Calculated properties

SnIn₂Se [R3m] by r²SCAN+rVV10 → volume 33.2 Å3/atom
SnCuV₂ [P4₂/mmc] by r2SCAN → volume 15.5 Å3/atom
NbBiO₄ [Cc] by r2SCAN → volume 18.2 Å3/atom; vs lab value: NbBiO4 (P-1): volume = 13.55 Å³/atom (diffraction)
NiCdMg₃Ca₂S₇ [R3m] by r2SCAN → volume 18.9 Å3/atom
CoLaSr₂O₅ [Pna2₁] by r²SCAN+U → volume 15.0 Å3/atom
Al₂Mn₃C [P4₁32] by PBEsol → volume 10.8 Å3/atom
In₂CuGeO₆ [P2₁] by r2SCAN → volume 11.5 Å3/atom
Bi₂Ag₃Cs₃ [Cmcm] by r2SCAN → volume 40.1 Å3/atom
MnNi₃O₆ [R3] by r²SCAN+U → volume 9.3 Å3/atom
CsRuO₆Cl [P1̄] by r2SCAN → volume 25.2 Å3/atom
CoMnFeCrN4 [P4/nmm] by r2SCAN → volume 8.7 Å3/atom
Ca2Hf7O16 [R-3] by r2SCAN → volume 12.2 Å3/atom; vs lab value: volume = 12.21 Å³/atom (diffraction)
Zn₂Sc [P6₃/mmc] by r2SCAN → volume 16.5 Å3/atom
In₃ScO₃ [P31m] by r2SCAN → volume 16.9 Å3/atom
Ag₂Fe₃HfAs₄ [P2₁/m] by r²SCAN+rVV10 → volume 16.9 Å3/atom
RhSiSe [P2₁/c], spin polarisation off by r²SCAN+rVV10 → volume 17.0 Å3/atom
Ta₂ON₂ [Imm2] by r2SCAN → volume 11.4 Å3/atom
trigonal Cs₃Sb₂Br₉ by HSE06 → volume 40.1 Å3/atom; vs lab value: volume = 37.80 Å³/atom (diffraction)
SnZrHfO₆ [P4₂nm] by r²SCAN+rVV10 → volume 12.4 Å3/atom
Bi₃RhCa₃ [P2₁/m] by r2SCAN → volume 30.3 Å3/atom
ScNi₃Ca₄Na₂O₁₂ [C2] by r2SCAN → volume 11.3 Å3/atom
ReTiAlO₆ [Cmmm] by r²SCAN+U → volume 10.0 Å3/atom
VMgCuCaSe₄ [R3m] by r2SCAN → volume 21.3 Å3/atom
Si3BN5 [P3] by r2SCAN → volume 10.2 Å3/atom